Simulation summary

GaYH6 (R-3m), ε_biax = +2% in the (0001) plane / HISS / volume: 8.8 Å³ per atom
ZrHfSr2O6 (Pm) / HSE06 / volume: 18.6 Å³ per atom
HfCdNa2Se2Te2 (Fmm2) / r2SCAN / volume: 34.4 Å³ per atom
Be2Ge2P3Sb (C2) / r2SCANh / volume: 19.1 Å³ per atom
ZnBeS2 (Pmc2_1) / r2SCAN / volume: 16.9 Å³ per atom
SnHf2N (R-3m) / PET-MAD-S 1.6 (machine-learned potential) / volume: 16.9 Å³ per atom
Sn3S2Se2Te2 (P3m1) / rVV10 / volume: 27.8 Å³ per atom
ZnBeGe2As4 (I-4) / PET-OMat-S (machine-learned potential) / volume: 21.9 Å³ per atom
ThSrBr6 (C2/m) / r2SCAN+D3(BJ) / volume: 37.9 Å³ per atom
MgCs2IBr3 (Immm) / PBEsol / volume: 38.7 Å³ per atom
Pt4GaSn (P4/mmm) / LAK / volume: 18.8 Å³ per atom
scandium monotelluride (P6_3/mmc) / HSE06 / volume: 25.0 Å³ per atom [measured: volume = 24.71 Å³/atom (293 K, diffraction)]
Si2Se (Cmcm), at p = 2 GPa / rVV10 / volume: 22.3 Å³ per atom
GaInN2 (P3m1), [0001] axis strained uniaxially by -1% / GFN1-xTB (tight binding) / volume: 14.9 Å³ per atom
fluorite-type CoSi2 (Fm-3m), +1% biaxial strain in the (110) plane / CHGNet 0.3.0 (machine-learned potential) / volume: 12.9 Å³ per atom [measured: unstrained CoSi2 (Fm-3m): volume = 12.87 Å³/atom (diffraction)]
sulphuryl chloride (Fdd2), at p = 4 GPa / HSE06+D3 (remark: doubtful: it relaxed to a cell whose proportions differ from the given one's by over 8%) / volume: 17.7 Å³ per atom